Formula, Symmetry, System, Functional, Result, expt.
orthorhombic BiZn, "Pbca, #61", "biaxial ε∥ = +1.6%, (001) plane", DFT-PBEsol, a-axis lattice constant 6.482 angstrom; b-axis lattice constant 8.071 angstrom; unit-cell parameter c 8.171 angstrom; crystal density 8.526 g/cc; ⟨dNN⟩ 2.696 angstrom; shortest bond length from Bi to its first coordination sphere 2.742 angstrom, -
rhombohedral AlGaIn2O6, "R3, #146", 3 GPa, DFT-PBEsol, a-axis lattice constant 5.189 angstrom; unit-cell parameter c 13.47 angstrom; crystal density 6.698 g/cc; ⟨dNN⟩ 1.949 angstrom; shortest bond length from Al to its first coordination sphere 1.884 angstrom; longest Al bond length in the first coordination shell 1.978 angstrom, -
orthorhombic NbSi6Ta2, "C222, #21", -, DFT-PBEsol, a-axis lattice constant 4.765 angstrom; b-axis lattice constant 8.256 angstrom; unit-cell parameter c 6.560 angstrom; crystal density 8.020 g/cc; ⟨dNN⟩ 2.566 angstrom, -
rhombohedral S8Sn3Zr, "R-3m, #166", "biaxial ε∥ = +1.5%, (0001) plane", DFT-PBE, a-axis lattice constant 7.582 angstrom; unit-cell parameter c 18.12 angstrom; crystal density 3.886 g/cc; ⟨dNN⟩ 2.608 angstrom; shortest bond length from S to its first coordination sphere 2.601 angstrom; longest S bond length in the first coordination shell 2.618 angstrom, -
orthorhombic IrNiRu2, "Pmm2, #25", uniaxially strained by +1% along [100], DFT-PBEsol, a-axis lattice constant 2.711 angstrom; b-axis lattice constant 4.184 angstrom; unit-cell parameter c 4.568 angstrom; crystal density 14.52 g/cc; ⟨dNN⟩ 2.572 angstrom; shortest bond length from Ir to its first coordination sphere 2.559 angstrom, -
MgCo6Ge6, P6/mmm, -, DFT-PBEsol, a-axis lattice constant 4.993 angstrom; unit-cell parameter c 7.626 angstrom; crystal density 8.206 g/cc; ⟨dNN⟩ 2.417 angstrom, "a = 5.071, c = 7.745 Å (diffraction)"
wurtzite SiGe, P63mc, -4.5% uniaxial strain along [11-20], DFT-PBE, a-axis lattice constant 3.931 angstrom; unit-cell parameter c 6.534 angstrom; crystal density 3.941 g/cc; ⟨dNN⟩ 2.380 angstrom; shortest bond length from Si to its first coordination sphere 2.380 angstrom; longest Si bond length in the first coordination shell 2.426 angstrom, -
orthorhombic ordered Ta1.5Nb1.5Sn, "Pmm2, #25", uniaxially strained by +2% along [100], DFT-PBEsol, a-axis lattice constant 5.305 angstrom; b-axis lattice constant 5.297 angstrom; unit-cell parameter c 5.216 angstrom; crystal density 12.00 g/cc; ⟨dNN⟩ 2.683 angstrom; shortest bond length from Nb to its first coordination sphere 2.578 angstrom, -
Hf2Mo2CN3, P-6m2, -, DFT-PBEsol, a-axis lattice constant 2.973 angstrom; unit-cell parameter c 11.36 angstrom; crystal density 11.51 g/cc; ⟨dNN⟩ 2.221 angstrom, -
monoclinic Ca3MnO8Si2, "C2/c, #15", -, PBE+U, a-axis lattice constant 9.643 angstrom; b-axis lattice constant 5.351 angstrom; unit-cell parameter c 13.76 angstrom; lattice parameter β (conventional cell) 92.70 deg, -
rhombohedral potassium yttrium tetrafluoride, "R-3m, #166", -, DFT-PBEsol, a-axis lattice constant 3.961 angstrom; unit-cell parameter c 20.75 angstrom; crystal density 3.604 g/cc; ⟨dNN⟩ 2.287 angstrom; shortest bond length from Y to its first coordination sphere 2.138 angstrom; longest Y bond length in the first coordination shell 2.334 angstrom, KYF4 (phase not stated): density = 3.6 g/cm³
orthorhombic Au4In7Sb, "Amm2, #38", uniaxially strained by +1.5% along [010], DFT-PBEsol, a-axis lattice constant 4.629 angstrom; b-axis lattice constant 9.465 angstrom; unit-cell parameter c 13.02 angstrom; crystal density 9.979 g/cc; ⟨dNN⟩ 2.831 angstrom; shortest bond length from Sb to its first coordination sphere 2.849 angstrom, -
monoclinic NbO5Ta, "P2/m, #10", -, DFT-r2SCAN, a-axis lattice constant 3.835 angstrom; b-axis lattice constant 7.715 angstrom; unit-cell parameter c 6.794 angstrom; crystal density 6.082 g/cc; ⟨dNN⟩ 1.930 angstrom; lattice parameter β (conventional cell) 106.0 deg, -
AuSbAsCl, P3m1, -, PBE+D3(BJ), a-axis lattice constant 3.653 angstrom; unit-cell parameter c 17.59 angstrom; crystal density 7.011 g/cc; ⟨dNN⟩ 2.533 angstrom, -
trigonal Al3In3P2Sb4, "P3m1, #156", 0.5 GPa, DFT-r2SCAN, a-axis lattice constant 4.340 angstrom; unit-cell parameter c 21.20 angstrom; crystal density 4.680 g/cc; ⟨dNN⟩ 2.567 angstrom; shortest bond length from Sb to its first coordination sphere 2.659 angstrom; longest Sb bond length in the first coordination shell 2.827 angstrom, -
orthorhombic ErGd2Ni, "Pnma, #62", -, PBE+U, a-axis lattice constant 6.919 angstrom; b-axis lattice constant 9.733 angstrom; unit-cell parameter c 6.307 angstrom, -